Compound	Space group	System	observed	Functional	Remark	Result
LaBiAl2O6	Imm2	-	-	DFT-LDA	-	average electron effective mass 0.34 mₑ
wurtzite Si$_{0.5}$Ge$_{0.5}$	-	+1% uniaxial strain along [1-100]	-	DFT (PBE)	-	E$_{strained}$ − E$_{unstrained}$ 0.989 meV atom⁻¹; applied uniaxial stress (σ > 0 for tension) 1.443 GPa
MoTiCN	#156	-1% uniaxial strain along [0001]	-	DFT-LDA	-	D(E) averaged from about 0.2 eV below to about 0.2 eV above E$_F$ 0.868 states/eV per atom; average v$_F$ 2.625 10⁵ m/s
FeRu	#65	-	-	WC	-	D(E) averaged from about 0.2 eV below to about 0.2 eV above E$_F$ 1.357 states/eV per atom; average v$_F$ 3.569 10⁵ m/s; spin polarization around the Fermi energy 3.33 %; maximum spin magnetic moment on a single atom 2.642 μ_B
KI	Fm-3m	-	electronic permittivity 2.64 (squared refractive index extrapolated from visible to infinite wavelength), refractive index 1.665 (cubic, single crystal, at 589 nm, 298 K)	DFT (PBEsol)	-	average high-frequency dielectric constant 2.949; n$_∞$ (orientational average) 1.717; extraordinary minus ordinary refractive index 0.000
ordered WS$_{0.5}$SeTe$_{0.5}$	#8	+2.4% shear strain between [001] and [010]	-	optB88-vdW	-	theoretical E$_g$^dir 1.234 eV
Ca6SiGeO2	Imm2	-	Ca6SiGeO2 (alloy, Pnma): band gap 0.84 eV (diffuse reflectance)	DFT (PBEsol)	doubtful: the gap is so narrow that the bands may be crossed or inverted	theoretical E$_g$^dir 0.121 eV
WVO4	P-6m2	-	-	PBE+D3(BJ)	-	atomic volume 11.0 Å^3/atom
MgGeN$_2$	#156	+3% uniaxial strain along [0001], other dimensions held	-	TPSS	-	E$_{strained}$ − E$_{unstrained}$ 5.186 meV atom⁻¹; applied uniaxial stress (σ > 0 for tension) 7.909 GPa
InCu$_2$ScO$_4$	#12	-	-	DFT (PBEsol)	-	lattice parameter a 11.63 Å; b 3.247 Å; lattice constant c 5.651 Å; ρ 5.534 g/cm3; mean nearest-neighbour distance 1.909 Å; lattice parameter β (conventional cell) 99.50 deg
ZrSSe	-	2D sheet, on the lattice of MoSSe	-	LDA (VWN)	-	D(E) averaged from about 0.2 eV below to about 0.2 eV above E$_F$ 0.784 states/eV per atom
InB3As4	P-43m	-	-	GFN1-xTB (tight binding)	without LO-TO splitting	highest optical phonon frequency at Γ 577 1/cm
Mn2PBr	R-3m	-	-	r2SCAN meta-GGA	not the ground state	D(E) averaged from about 0.2 eV below to about 0.2 eV above E$_F$ 0.487 states/eV per atom; average v$_F$ 3.573 10⁵ m/s; spin polarization around the Fermi energy 23.87 %; maximum spin magnetic moment on a single atom 3.186 μ_B
MnCoNi6	P4/mmm	+3% biaxial strain in the (001) plane	-	DFT (PBE)	-	atomic volume 11.5 Å^3/atom
Sn2Si2CGe3	R3m	at 3 GPa	-	SCAN	-	theoretical band gap 0.00 eV
Rh	-	at 10 GPa	Rh (Fm-3m) at ambient pressure: volume 13.75 Å³/atom (diffraction)	r2SCAN meta-GGA	-	atomic volume 13.5 Å^3/atom
HfSi$_2$N$_4$	#160	-3% biaxial strain in the (11-20) plane, other dimensions held	-	DFT (PBE)	-	average electron effective mass 0.49 mₑ
ScPO$_4$	#82	-	-	DFT (PBEsol)	-	theoretical E$_g$^dir 5.313 eV
ordered W$_{0.5}$Mo$_{0.5}$SeTe	#156	-	-	PBE+D3(BJ)	-	formation energy per atom -0.38 eV atom⁻¹
VPt3	Pm-3m	-	saturation moment per atom 0.0253 μB (Cu3Au type, atomically ordered)	revPBE	-	magnetic moment per atom 0.31 μ_B/atom
In$_2$AsN	#115	-3% biaxial strain in the (001) plane, other dimensions held	-	vdW-DF	doubtful	D(E) averaged from about 0.2 eV below to about 0.2 eV above E$_F$ 0.160 states/eV per atom
HfGeN$_2$	#123	-	-	PET-MAD-S 1.6 (machine-learned potential)	without LO-TO splitting	highest optical phonon frequency at Γ 424 1/cm
Al5NP3As	Cm	-	-	GFN1-xTB (tight binding)	-	bulk modulus B 71 GPa
Sn$_4$Pt	#68	+3% uniaxial strain along [001], other dimensions held	-	r2SCAN meta-GGA	-	D(E) averaged from about 0.2 eV below to about 0.2 eV above E$_F$ 0.282 states/eV per atom
ZnMg$_2$O$_3$	#164	+2% uniaxial strain along [0001]	-	SevenNet-0 (machine-learned potential)	-	atomic volume 9.9 Å^3/atom
ordered TaHf$_{0.5}$Ti$_{0.5}$O$_4$	#71	-	-	MACE-MPA-0 (machine-learned potential)	-	VRH shear modulus G 76.66 GPa; isotropic Young's modulus in the Voigt–Reuss–Hill (VRH) scheme 204.2 GPa
SnNi$_2$LaSi	#107	-	-	DFT (PBEsol)	-	atomic volume 18.0 Å^3/atom
Ru$_2$PS	#25	-	-	DFT (PBE)	-	D(E) averaged from about 0.2 eV below to about 0.2 eV above E$_F$ 0.573 states/eV per atom; average v$_F$ 3.321 10⁵ m/s
MnSe$_2$	#205	+3% biaxial strain in the (001) plane	-	MACE-MPA-0 (machine-learned potential)	not the ground state	E$_{strained}$ − E$_{unstrained}$ 12.21 meV atom⁻¹; direction-averaged in-plane stress σ$_{ip}$ (positive for tension) 3.115 GPa
TaInSe$_4$	#187	-	-	r²SCAN+D3(BJ)	-	lattice parameter a 3.544 Å; lattice constant c 13.08 Å; ρ 7.140 g/cm3; mean nearest-neighbour distance 2.671 Å; minimum first-shell coordination distance d$_{min}$ of Se 2.620 Å; longest Se bond length in the first coordination shell 2.722 Å
CuFeRe$_2$	#25	-	-	DFT (PBEsol)	-	D(E) averaged from about 0.2 eV below to about 0.2 eV above E$_F$ 0.771 states/eV per atom; average v$_F$ 3.613 10⁵ m/s; spin polarization around the Fermi energy -5.02 %; maximum spin magnetic moment on a single atom 1.624 μ_B
Ga$_2$Cr$_2$GeO$_8$	#12	-	-	PBE+U	-	atomic volume 11.7 Å^3/atom